rVV10 predicts that Zr3Se4Te2 (space group P-3m1) has an atomic volume of 28 Å^3/atom. PET-OMAD-S+D3(BJ) (machine-learned potential) gives monoclinic In5P4Sb (space group Cm) an atomic volume of 26 Å^3/atom. PBEsol gives hexagonal YZr3 intermetallic (space group P-6m2) an average DOS within approximately ±0.2 eV of the Fermi level of 1.090 states/eV per atom, an avg. Fermi velocity v_F of 2.456 10⁵ m/s, a polycrystalline shear modulus in the Voigt-Reuss-Hill approximation of 38.70 GPa, a VRH Young's modulus of 99.75 GPa, a C11 of 132.0 GPa and a C12 of 46.39 GPa. r2SCAN gives tetragonal Mg5S3Se2 (space group I-4m2) a lowest q = 0 optical phonon frequency ν_opt (minus sign if imaginary) of 64.41 cm^-1, an average high-frequency dielectric constant of 3.969, a long-wavelength refractive index n_∞ averaged over polarisation directions of 1.992 and a refractive index difference n_e − n_o of -0.002. r2SCAN+rVV10 gives rhombohedral HgPb6S6Se (space group R3m) a calculated minimum vertical band gap of 1.209 eV. RPA@r2SCAN predicts that cubic NbIrPb intermetallic (space group F-43m) has a formation energy of -0.2 eV/atom. MACE-MPA-0 (machine-learned potential) gives hexagonal AsGeHf4N2 (space group P-6m2) a C44 of 97.69 GPa, a ν_H of 0.318, a longitudinal acoustic velocity (polycrystalline average) of 4.486 km s⁻¹, a transverse elastic wave velocity in the polycrystal of 2.319 km s⁻¹ and a θ_D^el of 311.1 K. r2SCAN predicts that CuAu-ordered AlGaN2 (space group P-4m2) (pressure: 12 GPa) has a m_e* of 0.31 m0. r2SCAN gives tetragonal MgZr3 intermetallic (space group I4/mmm) ((001) in-plane biaxial strain of +1.5%, no out-of-plane cell relaxation) (remark: without LO-TO splitting) a highest optical phonon frequency at Γ of 255 cm^-1. OFR2 predicts that BaMg3La2 (space group P4/mmm) has an average DOS within approximately ±0.2 eV of the Fermi level of 0.964 states/eV per atom. GW (G₀W₀@HSE06) gives wurtzite gallium phosphide a calculated minimum vertical band gap of 2.541 eV. When GaP (P63mc) is measured, the band gap is 2.19 eV (nanostructure, film, 10 K, photoluminescence excitation). r2SCAN predicts that tetragonal Cl4CsGeRb (space group I4mm) has a formation energy of -1.7 eV/atom. SG4 gives rhombohedral NaLi2As (sodium lithium arsenide) (space group R3m) a calculated band gap of 0.2 eV. PET-OMat-S (machine-learned potential) gives Zr2InN (space group P63/mmc) (-1.5% biaxial strain in the (0001) plane) (remark: without LO-TO splitting) a highest optical phonon frequency at Γ of 520 cm^-1. PET-OMAD-S (machine-learned potential) gives monoclinic As2NbP2Ta (space group Cm) (remark: without LO-TO splitting) a highest optical phonon frequency at Γ of 349 cm^-1. r2SCAN predicts that tetragonal Mg3CdTe4 (magnesium cadmium telluride) (space group P-4m2) has a calculated minimum vertical band gap of 2.447 eV. As measured, Mg3CdTe4 (alloy, F-43m) has a band gap of 2.8 eV (film). r2SCAN predicts that HfW2N (space group P4/nmm) has a calculated band gap of 0.0 eV. MACE-MPA-0 (machine-learned potential) gives Mo3Ni (space group Pm-3n) (remark: without LO-TO splitting) a highest optical phonon frequency at Γ of 207 cm^-1. PBEsol gives trigonal HfTiInN (hafnium titanium indium nitride) (space group P-3m1) an electron-phonon resistivity at 300 K of 32 μΩ·cm. PET-OMat-S (machine-learned potential) gives Al3B2Sb5 (space group Imm2) a formation energy of 0.2 eV/atom. PBEsol gives wurtzite boron nitride (applied [1-100]–[11-20] shear of +3.38%) a lowest q = 0 optical phonon frequency ν_opt (minus sign if imaginary) of 466.8 cm^-1, an average high-frequency dielectric constant of 4.650 and a long-wavelength refractive index n_∞ averaged over polarisation directions of 2.156. In the lab, unstrained BN (cubic) shows an electronic permittivity of 4.5 (polycrystal, 298 K, hot-pressed compact of crystallites, infrared reflectivity oscillator analysis). In the lab, unstrained BN (zincblende, F-43m) shows a refractive index of 2.1. LDA predicts that tetragonal Sc2MnFeAu8 intermetallic (space group I4/mmm) has an average DOS within approximately ±0.4 eV of the Fermi level of 0.582 states/eV per atom, a near-E_F spin polarization of -33.61 % and a max. atomic spin moment m_s of 3.758 μB. HSE06+D3(BJ) gives HfSnPt2Se8 (space group P2/m) a formation energy of -0.7 eV/atom. PET-OMAD-S (machine-learned potential) predicts that Na2ScGaS4 (space group I-4) has a C44 of 13.28 GPa, a ν_H of 0.371, a longitudinal acoustic velocity (polycrystalline average) of 3.934 km s⁻¹, a transverse elastic wave velocity in the polycrystal of 1.784 km s⁻¹ and a θ_D^el of 207.3 K. MEAM (force field) gives orthorhombic Ti3Co intermetallic (space group Immm) (remark: doubtful: it relaxed to a cell whose proportions differ from the given one's by over 8%) an atomic volume of 15 Å^3/atom. PBEsol predicts that CaNbB4 (space group P6/mmm) has an average DOS within approximately ±0.4 eV of the Fermi level of 0.281 states/eV per atom. LAK gives TiSiC2 (space group R3m) a directionally averaged hole effective mass (harmonic mean) of 1.401 m0. PET-OMat-S (machine-learned potential) gives tetragonal Fe2CuAl3 intermetallic (space group P4/mmm) (remark: without LO-TO splitting) a highest optical phonon frequency at Γ of 362 cm^-1. PBEsol gives orthorhombic As2PRbSr3Zn (space group Pmm2) (remark: without LO-TO splitting) a highest optical phonon frequency at Γ of 235 cm^-1. PBEsol gives Ag2SrGeCl6 (space group R3) an atomic volume of 25 Å^3/atom. r2SCAN gives orthorhombic V3B4 (vanadium boride) (space group Immm) (under uniaxial strain of +1% in the [100] direction) a maximum first-shell V–neighbour separation r_max of 2.345 Å and a mean transverse strain ε_trans of -0.167 %. HISS gives rhombohedral Hf3Al2B4 (hafnium aluminum boride) (space group R32) (under uniaxial strain of +1.6% in the [1-100] direction) an atomic volume of 12 Å^3/atom.